Simulation summary

Q: What does LC-ωPBE give for chalcopyrite AlCuSe2 (+1.5% uniaxial strain along [110])?
A: The average volume per atom is 21.3 Å^3/atom.
Experiment gives unstrained AlCuSe2 (I-42d) a volume of 21.54 Å³/atom (diffraction).